Computed values

PET-OMat-S (machine-learned potential) run on tetragonal magnesium copper antimonide (MgCuSb2) in P4/nmm, No. 129 finished: min. optical phonon freq. at Γ (imag. as negative) = -48.31 cm^-1
PET-MAD-S 1.6 (machine-learned potential) run on cubic tantalum vanadium carbide (Ta3VC4) in Pm-3m, No. 221 finished: polycrystalline longitudinal sound velocity = 6.053 km s⁻¹, speed of sound (shear waves, polycrystal) = 3.495 km s⁻¹, θD from the mean sound velocity = 524.9 K
HSE06+D3(BJ) run on orthorhombic C5H6IN3O2 in P2_12_12_1, No. 19 finished: theoretical direct gap Eg,dir = 2.579 eV; vs experiment: optical gap 2.53 eV (UV-Vis transmission cutoff)
r²SCAN+D3(BJ) run on epsilon-Ti2N in P42/mnm, -1.2% biaxial strain in the (100) plane finished: V/N = 12.0 Å³ per atom; vs experiment: unstrained Ti2N (P42/mnm): volume 12.37 Å³/atom (diffraction)
HSE06 run on rhombohedral FeCaSb2O6 in R3, No. 146 (remark: doubtful: the cell isn't fully relaxed) finished: theoretical energy band gap = 2.46 eV
PBEsol run on tetragonal intermetallic Ca5Ga4Sn in P4/mmm, No. 123 finished: enthalpy of formation = -0.49 eV/atom
HSE06 run on orthorhombic AlGa6PSb6 in Imm2, No. 44 (remark: doubtful: it includes the strain energy of another functional's geometry) finished: enthalpy of formation = -0.28 eV/atom
LDA run on trigonal SbSeBr in P3m1, No. 156 finished: optical absorption threshold at 10 per micron = 1.838 eV, reflectance (589 nm) = 39.87 %, RI at 589 nm = 4.309, k (589 nm) = 0.690, RI at 193 nm = 0.807, k (193 nm) = 1.725
r2SCAN run on rhombohedral rubidium platinum arsenide (Rb4PtAs2) in R-3m, No. 166, at 6 GPa finished: volume change = -20.67 %
MACE-MPA-0 (machine-learned potential) run on tetragonal intermetallic Ti2TaAl in P4/mmm, No. 123 finished: Hill-averaged shear modulus GH = 36.23 GPa, VRH Young's modulus = 99.30 GPa, elastic modulus C11 = 137.4 GPa, elastic modulus C12 = 132.8 GPa, elastic modulus C13 = 100.4 GPa, elastic modulus C33 = 213.0 GPa
LDA run on orthorhombic intermetallic BaPdNiAl5 in Imm2, No. 44 finished: near-Fermi-level density of states (DOS, window half-width ≈ 0.2 eV) = 0.334 states/eV per atom
r2SCAN run on Hf2TaVGe2 in Immm finished: enthalpy of formation = -0.67 eV/atom
MACE-MPA-0+D3(BJ) (machine-learned potential) run on rhombohedral AlIn6P5Sb2 in R3m, No. 160 finished: elastic modulus C44 = 19.14 GPa, ν (Hill average) = 0.342, empirically estimated Vickers hardness = 3.309 GPa, polycrystalline longitudinal sound velocity = 4.335 km s⁻¹, speed of sound (shear waves, polycrystal) = 2.125 km s⁻¹, θD from the mean sound velocity = 236.2 K
r²SCAN+rVV10 run on orthorhombic C2H6Cl5TaSe in Cmc2_1, No. 36 finished: V/N = 17.0 Å³ per atom
PBEsol run on tetragonal SnSi4CGe4 in I-4m2, No. 119 finished: enthalpy of formation = 0.26 eV/atom
PET-OMat-S (machine-learned potential) run on Ag2CdSiS2Se2 in C2, +0.8% uniaxial strain along [010] finished: V/N = 24.6 Å³ per atom
AM05 run on TlCoCl3 in P63/mmc, spins parallel finished: maximum site-projected spin moment = 2.417 μB
r²SCAN+SOC run on Au9In4 in P-43m, -1.5% biaxial strain in the (001) plane finished: near-Fermi-level density of states (DOS, window half-width ≈ 0.4 eV) = 0.219 states/eV per atom
PBEsol run on orthorhombic VSTe in I2_12_12_1, No. 24 finished: enthalpy of formation = -0.25 eV/atom
rev-vdW-DF2 run on tolbachite (CuCl2) finished: calculated density = 3.472 g/cc, average distance from each atom to its closest neighbor = 2.286 Å, a-axis length = 6.840 Å, unit-cell edge length b = 3.316 Å, c-axis length = 6.535 Å, angle between the a and c axes of the conventional cell = 119.8 °; vs experiment: density 3386 kg/m³, or 3.386 g/cm³ (298 K), a = 6.897, b = 3.296, c = 6.816 Å (monoclinic layered, 293 K, x-ray powder diffraction, on the paper's own axes)
PBEsol run on monoclinic gallium aluminum nitride (Ga3AlN4) in Cm, No. 8 finished: V/N = 11.1 Å³ per atom
PBEsol+SOC run on tetragonal intermetallic TaRuFe2 in P4/mmm, No. 123 finished: near-Fermi-level density of states (DOS, window half-width ≈ 0.2 eV) = 1.110 states/eV per atom, maximum site-projected spin moment = 1.255 μB, maximum absolute local orbital moment = 0.050 μB
rSCAN run on MnP-type VS finished: near-Fermi-level density of states (DOS, window half-width ≈ 0.2 eV) = 0.882 states/eV per atom
r2SCAN run on monoclinic intermetallic Ta4VFe in C2/m, No. 12 (remark: doubtful) finished: V/N = 16.0 Å³ per atom